Simulation summary

With AM05, we obtain for SnSiO4 (P21) (+3.6% uniaxial strain along [100], other dimensions held) a conduction-band effective mass of 0.57 m₀.
Calculations on TiRuO3 (Cc) with r²SCANh yield a calculated minimum direct energy gap of 1.657 eV.
With PET-MAD-S 1.6 (machine-learned potential), we obtain for Al4AsSb3 (P-4m2) a G_Hill of 31.01 GPa, a VRH Young's modulus of 78.15 GPa, an elastic stiffness constant C11 of 100.4 GPa, an elastic stiffness constant C12 of 21.51 GPa, an elastic stiffness constant C13 of 40.52 GPa and an elastic stiffness constant C33 of 82.98 GPa.
With DFT-PBE, we obtain for Al2PAs (R3m) a calculated minimum direct energy gap of 2.096 eV.
Calculations on BaSrTi2O6 (Fm-3m) ((001)-plane biaxial strain: +1.2%) with DFT-PBE yield a conduction-band effective mass of 0.59 m₀.
With PBE0, we obtain for calcite-type CdCO3 a calculated Eg of 5.55 eV.
Calculations on CsBr (P63/mmc) with DFT-r2SCAN yield a volume per atom of 60.9 Å³ per atom.
With EAM (force field), we obtain for TiNiCu (I4mm) (uniaxial strain ∥ [110]: +2%) (remark: doubtful: it relaxed to a cell whose proportions differ from the given one's by over 8%) a volume per atom of 13.6 Å³ per atom.
Calculations on a sheet of Cd2ZnCl6 with PBE+D3(BJ) yield a CBM depth below vacuum of 3.56 eV.
Calculations on TiCo2Al2 (I4mm) (uniaxial strain ∥ [100]: -2%) with DFT-PBEsol yield a volume per atom of 12.4 Å³ per atom.
Calculations on ZrSiSe (P4/nmm) with MACE-MPA-0 (machine-learned potential) yield a B0 of 95 GPa. Experiment gives ZrSiSe (P4/nmm) a bulk modulus of 80 GPa (tetragonal P4/nmm, 298 K, Birch-Murnaghan fit, B0' = 16, high-pressure synchrotron XRD).
With SCAN, we obtain for MgW (Cmmm) ((001)-plane biaxial strain: -1.5%) a near-Fermi-level density of states (DOS, window half-width ≈ 0.2 eV) of 0.519 states/eV per atom, a Fermi-surface average of vF of 5.597 10⁵ m/s, an E_strain of 10.39 meV/atom and an average of the two in-plane principal stresses (tension taken as positive) of -6.917 GPa.
Calculations on AgInClBr (Amm2) with rev-vdW-DF2 (remark: doubtful) yield a cell length c of 13.95 Å.
Calculations on Ga4C (Pm-3m) with DFT-PBE yield a near-Fermi-level density of states (DOS, window half-width ≈ 0.2 eV) of 0.446 states/eV per atom and a total-energy difference E − E_P-43m of 166.2 meV/atom.
Calculations on GeSn5C2 (R3m) with DFT-PBE yield a near-Fermi-level density of states (DOS, window half-width ≈ 0.2 eV) of 0.324 states/eV per atom.
Calculations on LaCuOSe (P4/nmm) with PET-OMAD-S+D3(BJ) (machine-learned potential) (remark: doubtful: it relaxed to a cell whose proportions differ from the given one's by over 8%) yield a volume per atom of 16.5 Å³ per atom. As measured, it has a volume of 18.19 Å³/atom (diffraction).